First-principles data

At the DFT-LDA level, a Ni dopant on a Pd site in PdAl (P2<sub>1</sub>3) (1 in 16) (remark: doubtful: it includes the strain energy of another functional's geometry) shows a ΔE<sub>sub</sub> of 0.74 eV. At the r2SCAN meta-GGA level, the (010) surface plane of ordered Mg<sub>0.25</sub>Cd<sub>0.75</sub>S<sub>0.25</sub>Se<sub>0.75</sub> (Cm) (4.2 Å film) shows an EA of 3.50 eV. At the SevenNet-0 (machine-learned potential) level, RuCo2Ag (P3m1) shows a min. optical phonon freq. at Γ (imag. as negative) of 54.51 cm^-1. According to HSE06 hybrid DFT, WV<sub>2</sub>O<sub>6</sub> (P4<sub>2</sub>/mnm) has a density of states within about 0.4 eV of the Fermi energy of 0.001 states/eV per atom and a maximum local spin moment of 1.628 Bohr magnetons. In experiments on it, the ordered moment is 0.9 μB (for V, neutron powder diffraction).